formula	space group	case	functional	result	experiment
GaSH	P1	As on the S site (site 1 of 2), 1 in every 8 substituted	r²SCAN+D3(BJ)	calculated width of the largest electronic gap close to E$_F$ 1.756 eV; calculated HOMO-LUMO energy gap ΔE$_{HL}$ 0.174 eV	-
strontium arsenide	P$\bar{3}$m1	Ge on the As site, 1 in every 12 substituted	DFT-r2SCAN	calculated width of the largest electronic gap close to E$_F$ 0.290 eV; calculated HOMO-LUMO energy gap ΔE$_{HL}$ 0.191 eV	-
Si$_4$CGe$_3$	I$\bar{4}$2m	-	GFN1-xTB (tight binding)	calculated width of the largest electronic gap close to E$_F$ 0.285 eV; calculated HOMO-LUMO energy gap ΔE$_{HL}$ 0.285 eV	-
ordered In$_{0.4}$Al$_{0.6}$P$_{0.2}$As$_{0.8}$	I$\bar{4}$m2	Si on the As site (site 1 of 2), 1 in every 12 substituted	DFT-r2SCAN	calculated width of the largest electronic gap close to E$_F$ 1.306 eV; calculated HOMO-LUMO energy gap ΔE$_{HL}$ 0.000 eV	-
Sr2SnO4	Cmce	-	mBJ	calculated width of the largest electronic gap close to E$_F$ 4.519 eV; calculated HOMO-LUMO energy gap ΔE$_{HL}$ 4.519 eV	optical gap = 4.6 eV (roughly, at an unstated temperature, by optical absorption)
Ca2AgO6I	R3	neutral Li interstitial, 30-atom cell	vdW-DF-cx	calculated width of the largest electronic gap close to E$_F$ 1.563 eV; calculated HOMO-LUMO energy gap ΔE$_{HL}$ 0.000 eV	-
tetragonal perovskite strontium hafnate	-	K on the Sr site, 1 in every 6 substituted	HISS	calculated width of the largest electronic gap close to E$_F$ 6.166 eV; calculated HOMO-LUMO energy gap ΔE$_{HL}$ 0.000 eV; total magnetic moment per cell 1 μ_B; maximum site-projected spin moment 0.117 μ_B	undoped SrHfO3 (cubic perovskite, Pm-3m): band gap = 6.1 eV
HfTi2SiO8	P2	neutral Ti vacancy (site 2 of 2), 24-atom cell	DFT-r2SCAN	calculated width of the largest electronic gap close to E$_F$ 1.520 eV; calculated HOMO-LUMO energy gap ΔE$_{HL}$ 0.670 eV	-